Calculated properties

Formula; Symmetry; System; Functional; Remark; Highest-frequency Γ mode without LO–TO splitting [cm-1]; observed
AuNbTi; #164; -; PET-OMAD-S (machine-learned potential); without LO-TO splitting; 246; -
AgCuGa2S2Te2; #5; lattice fixed to that of AgCuIn2S2Te2; r2SCAN; without LO-TO splitting; 259; -
NZn2; #58; lattice fixed to that of Co2N; r2SCAN; without LO-TO splitting; 720; -
AuLaSnZn2; #107; -; HISS; without LO-TO splitting; 177; -
LuIn2AuO6; P-1; -; MACE-MPA-0 (machine-learned potential); without LO-TO splitting; 601; -
CHf3N3Zr; #47; -; PBEsol; without LO-TO splitting; 615; -
S2SeY2; #71; applied [010]–[100] shear of +2.25%; PBEsol; without LO-TO splitting; 306; -
HgS2Sn; #164; -; PET-MAD-S 1.6 (machine-learned potential); without LO-TO splitting; 359; -
VSe2; R3m; -; LDA; without LO-TO splitting; 334; -
F6Li2MoNa; #148; under uniaxial strain of +3% in the [0001] direction, other dimensions fixed; MACE-MPA-0 (machine-learned potential); without LO-TO splitting; 487; -
CsCl-type iron monosilicide; -; (110)-plane biaxial strain: -2%; CHGNet 0.3.0 (machine-learned potential); without LO-TO splitting; 125; unstrained FeSi (cubic B20, P213): highest zone-centre phonon = 436 cm⁻¹ (Raman scattering)
Ge2LaPtSi; #107; -; PBEsol; without LO-TO splitting; 371; -
Mg2Ni3Sc; #123; -; PBEsol; without LO-TO splitting; 328; -
La2PtPd; Fm-3m; -; PBEsol; without LO-TO splitting; 105; -
MoV3; #225; -; PBEsol; without LO-TO splitting; 288; -
BaCdH2O2F2; Pm; -; r²SCAN+D3(BJ)-ATM; without LO-TO splitting; 3572; -